formula	space group	case	measured	theory	remark	volume [Å³/atom]
ZrTiTa2Hf4Ge4	Pmm2	-	-	r2SCAN	-	18
C6H6IP	P2_1/m	uniaxial strain ∥ [010]: -1.6%	-	r2SCAN+D3(BJ)	-	13
LiLuS2	R-3m	-4.5% biaxial strain in the (0001) plane	-	TM	-	17
Sc3Ru2Ga	P4/mmm	biaxial ε_∥ = -1%, (001) plane	-	r2SCAN	-	17
InB3SbAs3	P1	-	-	LC-ωPBE	-	17
Co3Ga2Sn2	R-3m	-	-	PBEsol	-	15
C20H18N4	P-1	-	volume 9.66 Å³/atom (110 K, diffraction)	HSE06+D3(BJ)	doubtful: the cell isn't fully relaxed	9
Mo16AgAu	C2/m	-	-	EAM (force field)	-	16
CH7N7O4	Pc	4.5 GPa	CH7N7O4 (Pc) at ambient pressure: volume 9.59 Å³/atom (293 K, diffraction)	SCAN+rVV10	-	7
helium (He)	P6_3/mmc	-	-	rVV10	doubtful: two programs disagree under rVV10	12
krypton (Kr)	Fm-3m	-	-	rVV10	-	42
C5H4N2O2	P2_1/m	1 GPa	C5H4N2O2 (P21/m) at ambient pressure: volume 10.17 Å³/atom (293 K, diffraction)	r2SCAN+D3(BJ)-ATM	-	9
FeCoPtNi	Pmmm	biaxial ε_∥ = +1%, (001) plane	-	PBEsol	-	12
La2Co4MgZn	Amm2	-	-	PBEsol	-	19
antimony pentachloride (SbCl5)	P2_1/c	3 GPa	SbCl5 (P21/c) at ambient pressure: volume 27.27 Å³/atom (diffraction)	rVV10	-	24
KAg3ZrSe2S2	Cmm2	biaxial ε_∥ = +2%, (001) plane	-	r2SCAN	-	29
C11H12FAtN4O3	P1	-	-	LDA	-	9
Co2Ru2NiAg	Amm2	-	-	SevenNet-0 (machine-learned potential)	-	13
copper metasilicate (CuSiO3)	R-3	-	-	r2SCAN	-	9
Fe3Pd4	C2/m	-	-	PET-OMat-S (machine-learned potential)	-	14
Hg3ZnSTeSe2	Amm2	-	-	Stillinger-Weber (force field)	-	27
In2PbCl2Br2	C2/m	+1.2% biaxial strain in the (001) plane	-	rVV10	-	33
Sr6Ga2O	Fm-3m	-	-	vdW-DF	-	33
CsLiAg4Bi2	P3m1	-	-	PBEsol	-	27